First-principles data

| crystal | symmetry | system | measured | functional | remark | top optical phonon [cm-1] |
|---|---|---|---|---|---|---|
| RbClF$_2$ | R-3m, #166 | - | - | GGA-PBEsol | without LO-TO splitting | 458 |
| Sc$_2$Se$_2$Te | Immm, #71 | - | - | DFT-LDA | without LO-TO splitting | 259 |
| ordered In$_{0.5}$Al$_{0.5}$GaS$_3$ | Cm, #8 | - | - | HSE06 hybrid DFT | without LO-TO splitting | 402 |
| intermetallic Pd$_2$Cd$_5$Cu | Cmmm, #65 | fixed Pd$_2$Cd$_5$Au cell | - | GGA-PBEsol | without LO-TO splitting | 176 |
| intermetallic BaPdLiGa | R3m, #160 | - | - | HSE06 hybrid DFT | without LO-TO splitting | 359 |
| SiBr$_4$ | I-42m, #121 | at 2 GPa | - | rVV10 | without LO-TO splitting | 448 |
| HfSeH$_2$ | Pmn2$_1$, #31 | - | - | HSE06 hybrid DFT | without LO-TO splitting | 1451 |
| intermetallic SrAuBi | P6$_3$/mmc, #194 | - | - | optB88-vdW | without LO-TO splitting | 130 |
| zirconium indium nitride Zr$_2$InN | R3m, #160 | - | - | MACE-MPA-0 (machine-learned potential) | without LO-TO splitting | 428 |
| calcium palladium nickel phosphide CaPdNiP$_2$ | I-4m2, #119 | +3.6% axial strain along [001] at fixed cross-section | - | GGA-PBEsol | without LO-TO splitting | 348 |
| Au$_2$ZnSiS$_4$ | Pmn2$_1$, #31 | ε$_{biax}$ = -3.6% in the (001) plane | - | GGA-PBEsol | without LO-TO splitting | 526 |
| molybdenum bromide MoBr$_6$ | R-3, #148 | at 2 GPa | - | r²SCAN+rVV10 | without LO-TO splitting | 241 |
| high-pressure clinoenstatite (MgSiO$_3$) | - | ε$_{biax}$ = -1.5% in the (001) plane | unstrained MgSiO3 (R-3): highest zone-centre phonon = 802 cm⁻¹ (powder, 293 K, Raman spectroscopy) | PET-OMat-S (machine-learned potential) | without LO-TO splitting | 1040 |
| barium selenide BaSe$_3$ | Pc, #7 | - | - | r2SCAN meta-GGA | doubtful: it relaxed to a cell whose proportions differ from the given one's by over 8%; without LO-TO splitting | 258 |
| barium lanthanum selenide Ba$_3$La$_4$Se$_9$ | R3, #146 | - | - | GGA-PBEsol | without LO-TO splitting | 212 |
| ordered In$_{0.5}$Al$_{0.5}$P$_{0.5}$Sb$_{0.5}$ | P222$_1$, #17 | - | - | GGA-PBEsol | without LO-TO splitting | 369 |
| zirconium nickel silicide ZrNi$_2$Si$_2$ | I4/mmm, #139 | ε$_{biax}$ = -2.25% in the (110) plane | - | HSE06 hybrid DFT | without LO-TO splitting | 512 |
| zinc gadolinium platinum germanide ZnGdPtGe$_2$ | I-4m2, #119 | - | - | GGA-PBEsol | without LO-TO splitting | 278 |
| intermetallic MoPt$_2$Ag | P4/mmm, #123 | - | - | SevenNet-l3i5 (machine-learned potential) | without LO-TO splitting | 246 |
| Zn3CdGa2P2N8 | P1 | - | - | PET-MAD-S 1.6 (machine-learned potential) | without LO-TO splitting | 935 |
| intermetallic TaPd$_2$Ni | P4/mmm, #123 | ε$_{biax}$ = -2.4% in the (001) plane | - | HSE06 hybrid DFT | without LO-TO splitting | 251 |
| ordered Zr$_2$In$_{0.5}$Al$_{0.5}$ | P-6m2, #187 | - | - | r2SCAN meta-GGA | without LO-TO splitting | 277 |
| ordered Ga$_{0.5}$Al$_{0.5}$P$_{0.75}$Sb$_{0.25}$ | R3m, #160 | - | - | r2SCAN meta-GGA | without LO-TO splitting | 448 |
| Ca$_4$SbTe$_2$Cl | I4/mmm, #139 | - | - | GGA-PBEsol | without LO-TO splitting | 191 |
| beryllium cadmium zinc sulfide BeCd$_2$ZnS$_4$ | R3m, #160 | +2.4% axial strain along [11-20] at fixed cross-section | - | r2SCAN meta-GGA | without LO-TO splitting | 600 |
| wolframite-type InNbO$_4$ | - | - | highest zone-centre phonon = 817 cm⁻¹ (powder, Raman spectroscopy) | r2SCAN meta-GGA | without LO-TO splitting | 808 |
| Sn7C | Pmm2 | +1.5% uniaxial strain along [001], other dimensions held | - | GGA-PBEsol | without LO-TO splitting | 481 |
| MgZn$_2$SeTe$_2$ | P3m1, #156 | - | - | PET-OMat-S+D3(BJ) (machine-learned potential) | without LO-TO splitting | 316 |
| titanium vanadium molybdenum nitride TiV$_2$MoN$_4$ | P3m1, #156 | - | - | r2SCAN meta-GGA | without LO-TO splitting | 639 |
| LiAgS | F-43m | - | - | HSE06 hybrid DFT | without LO-TO splitting | 254 |
| lutetium indium gallium nitride LuInGa$_2$N$_4$ | P3m1, #156 | - | - | GGA-PBEsol | without LO-TO splitting | 665 |
| SnZr$_2$Se$_3$S$_3$ | P1, #1 | - | - | MACE-MPA-0+D3(BJ) (machine-learned potential) | without LO-TO splitting | 297 |